crystal, symmetry, functional, result, experimental value
SrMg2Zn2, I4/mmm, r2SCAN, computed band gap 0.0 eV, -
V2FeBaNa2O8, C2/m, r2SCAN+U, mh* (∥ a) 2.0 m0; hole mass along the b-axis 4.3 m0; hole effective mass along c 7.8 m0, -
In4ZnMg5, P4/mmm, r2SCAN, intensity reflection coefficient at 450 nm 81 %; intensity reflection coefficient at 550 nm 86 %; intensity reflection coefficient at 633 nm 81 %; intensity reflection coefficient at 650 nm 80 %, -
BiAgSrCl6, P-31c, r2SCAN+rVV10, magnitude of the Cl quadrupole coupling constant 19.9 MHz; frequency of the uppermost Cl NQR line 10.6 MHz, -
CuLa6Te5, C2/m, r2SCAN+rVV10, resistivity–mean free path product along the worst axis 44.0 ×10⁻¹⁶ Ω m², -
FrAuH2, R-3m, r2SCAN+rVV10, conduction-band effective mass 0.38 m0, -
InTe, C2/m, r2SCAN+rVV10, computed band gap 0.4 eV, "InTe (tetragonal TlSe-type, I4/mcm): band gap = 0.4 eV (77 K, scanning tunnelling spectroscopy)"
KCuHg2Cl8, P-1, r2SCAN+rVV10, chlorine 3p occupation number per atom 5.5; occupied Cl 3p band center relative to the valence band maximum -1.68 eV, -